Calculated properties

Formula  Symmetry  measured  Theory  Remark  Result
orthorhombic praseodymium scandium oxide  -  band gap = 4.74 eV  HSE06  4f levels left out  computed direct band gap 6.10 eV
thorium tellurite  P21/c  -  HSE06  -  computed direct band gap 5.06 eV; computed electronic band gap E_g with SOC included 4.97 eV
LaMoO4  C2/c  -  r2SCANh  -  computed direct band gap 1.08 eV; theoretical density 6.05 g cm⁻³; formation energy ΔE_cp relative to the most competing phases 11 meV/atom
Sb4SiSnZn2  I-4  -  HSE06  -  computed direct band gap 0.91 eV
Bi2GeTe4  R-3m  band gap = 0.23 eV, density = 7.54 g/cm³ (hexagonal)  HSE06+D3  -  computed direct band gap 0.77 eV; theoretical density 7.82 g cm⁻³; formation energy ΔE_cp relative to the most competing phases 6 meV/atom
Hg(OH)F  P212121  -  HSE06  -  computed direct band gap 3.12 eV
CaMn2O4 marokite  -  -  r2SCAN+U  -  computed direct band gap 2.26 eV
ferroelectric lithium metaniobate  -  smallest direct gap = 3.9 eV (single crystal, 298 K, direct transition)  HSE06  -  computed direct band gap 5.10 eV
Mg3NiO4  R-3m  -  HSE06  -  computed direct band gap 5.44 eV
O6RbW2  R3m  -  HSE06  -  computed direct band gap 0.55 eV; theoretical density 6.69 g cm⁻³; formation energy ΔE_cp relative to the most competing phases 46 meV/atom
Mg3O7Zr2  Cmcm  -  HSE06  -  computed direct band gap 4.63 eV
lithium metaborate  I-42d  LiBO2 (P21/c): optical gap = 7.56 eV (vacuum-UV transmission cutoff)  HSE06  -  computed direct band gap 9.28 eV
CdMgSTe  R3m  -  HSE06  -  computed direct band gap 1.61 eV
Ag2CdGeSe2Te2  C2  -  HSE06  -  computed direct band gap 0.80 eV
O12P4RbSc  C2/c  -  HSE06  -  computed direct band gap 6.74 eV
CoF6Mg  R-3  -  HSE06  -  computed direct band gap 3.06 eV; theoretical density 3.09 g cm⁻³; formation energy ΔE_cp relative to the most competing phases 54 meV/atom